Calculated properties

* K2PtS2 (space group Cmc21), at 2 GPa: DFT-PBEsol lowest zone-centre optic mode frequency (negative when imaginary) 23.30 1/cm, average ε_∞ 5.516, orientationally averaged refractive index in the long-wavelength limit 2.349
* Ni3InSn2 (space group P6/mmm), +3% biaxial (0001) strain at constant perpendicular cell length: hybrid DFT (HSE06) lowest zone-centre optic mode frequency (negative when imaginary) 82.48 1/cm
* MgZr2Sn (space group P4/mmm): optB86b-vdW lowest zone-centre optic mode frequency (negative when imaginary) 132.5 1/cm
* RuB (space group P-6m2), +3.6% biaxial strain in the (11-20) plane: DFT (r2SCAN) lowest zone-centre optic mode frequency (negative when imaginary) 453.5 1/cm
* MgSn5 (space group P-62m): PET-MAD-S 1.6 (machine-learned potential) lowest zone-centre optic mode frequency (negative when imaginary) -30.29 1/cm
* Sr2Ge3Al (space group P-6m2): MACE-MPA-0 (machine-learned potential) lowest zone-centre optic mode frequency (negative when imaginary) -46.98 1/cm
* K6H4IBr (space group C2/m): DFT-PBEsol lowest zone-centre optic mode frequency (negative when imaginary) 42.27 1/cm, average ε_∞ 2.888, orientationally averaged refractive index in the long-wavelength limit 1.699
* Fr5CuO2Te (space group P4/mmm), -1% (110) biaxial strain: HISS lowest zone-centre optic mode frequency (negative when imaginary) 26.28 1/cm
* HfAg5 (space group P4/mmm), +2% biaxial strain in the (001) plane, other dimensions held: DFT-PBEsol lowest zone-centre optic mode frequency (negative when imaginary) 54.47 1/cm
* ZrNbSb (space group I4/mmm): DFT-PBEsol lowest zone-centre optic mode frequency (negative when imaginary) 88.78 1/cm
* MgBi2O6 (space group C2/m): AM05 lowest zone-centre optic mode frequency (negative when imaginary) -72.83 1/cm
* PdNi2Al (space group P4/mmm), at 7.5 GPa: DFT (r2SCAN) lowest zone-centre optic mode frequency (negative when imaginary) 168.8 1/cm
* In2GaNSb2 (space group P3m1): PET-OMat-S (machine-learned potential) lowest zone-centre optic mode frequency (negative when imaginary) 29.23 1/cm
* NbW4Mo (space group C2/m), at a pressure of 4 GPa: DFT-PBEsol lowest zone-centre optic mode frequency (negative when imaginary) 152.5 1/cm
* zinc monoselenide (ZnSe) (space group P3m1), at the lattice parameters of ZnS: DFT (r2SCAN) lowest zone-centre optic mode frequency (negative when imaginary) 22.49 1/cm, average ε_∞ 6.314, orientationally averaged refractive index in the long-wavelength limit 2.513, birefringence n_∥ − n_⊥ relative to the optic axis 0.013; vs experiment: unstrained ZnSe (F-43m): electronic permittivity = 5.9; unstrained ZnSe (cubic, F-43m): refractive index = 2.6 (single crystal, at 633 nm)
* ordered Cs0.5Na0.5H (space group R3m): DFT-PBEsol lowest zone-centre optic mode frequency (negative when imaginary) 46.69 1/cm, average ε_∞ 3.606, orientationally averaged refractive index in the long-wavelength limit 1.899, birefringence n_∥ − n_⊥ relative to the optic axis 0.067
* MgBe2SeS2 (space group Cc), +1.2% strain applied along the [001] axis: DFT (r2SCAN) lowest zone-centre optic mode frequency (negative when imaginary) 95.76 1/cm
* Pb2Ge3C (space group Cm): MACE-MPA-0 (machine-learned potential) lowest zone-centre optic mode frequency (negative when imaginary) 43.62 1/cm
* BiGa3Te6 (space group R3m): rVV10 lowest zone-centre optic mode frequency (negative when imaginary) -47.04 1/cm
* BaB2SiSe6 (space group P1): hybrid DFT (HSE06) lowest zone-centre optic mode frequency (negative when imaginary) 59.13 1/cm
* Li2Mg2TlGaO6 (space group C2): DFT (r2SCAN) lowest zone-centre optic mode frequency (negative when imaginary) 127.2 1/cm, average ε_∞ 4.010, orientationally averaged refractive index in the long-wavelength limit 2.003
* GaAl2P2N (space group Imm2): PET-OMAD-S+D3(BJ) (machine-learned potential) lowest zone-centre optic mode frequency (negative when imaginary) 104.9 1/cm, Tr(κ_L)/3 at 300 K 26.08 W m⁻¹ K⁻¹, average lattice thermal conductivity of the isotopically pure crystal at 300 K 26.42 W m⁻¹ K⁻¹
* ScAl3Ga2N6 (space group P3m1): MACE-MPA-0+D3(BJ) (machine-learned potential) lowest zone-centre optic mode frequency (negative when imaginary) 65.25 1/cm
* Ba4AsSe2F (space group P2/m): DFT (r2SCAN) lowest zone-centre optic mode frequency (negative when imaginary) -77.58 1/cm